1. UFe2P2 (space group P4/nmm): DFT (PBEsol) average volume per atom 13.2 A^3/atom
2. C4H16Cl4FeN2 (space group P2_1/c), under an applied pressure of 1 GPa: SevenNet-l3i5+D3(BJ) (machine-learned potential) average volume per atom 10.1 A^3/atom [experiment: C4H16Cl4FeN2 (P21/c) at ambient pressure: volume 11.92 Å³/atom (173 K, diffraction)]
3. C6H16I2N2Pd (space group C2/c), under an applied pressure of 2 GPa: rVV10 average volume per atom 9.8 A^3/atom [experiment: C6H16I2N2Pd (C2/c) at ambient pressure: volume 10.84 Å³/atom (100 K, diffraction)]
4. C13H10N4O5 (space group C2), under an applied pressure of 1 GPa: r²SCAN+D3(BJ)-ATM average volume per atom 9.1 A^3/atom [experiment: C13H10N4O5 (C2) at ambient pressure: volume 9.89 Å³/atom (120 K, diffraction)]
5. cubic Ag3PO4, (001)-plane biaxial strain: +0.75%: DFT (PBEsol) average volume per atom 13.4 A^3/atom [experiment: unstrained Ag3PO4 (P-43n): volume 13.68 Å³/atom (diffraction)]
6. tetragonal CaTiO3, -0.75% uniaxial deformation along [001]: PET-OMat-S (machine-learned potential) average volume per atom 11.5 A^3/atom [experiment: unstrained CaTiO3 (I4/mcm): volume 11.76 Å³/atom (298 K, diffraction)]
7. Ca2CdSn (space group Fm-3m): WC average volume per atom 26.8 A^3/atom
8. MgLa2CrO6 (space group R-3): DFT-LDA average volume per atom 11.2 A^3/atom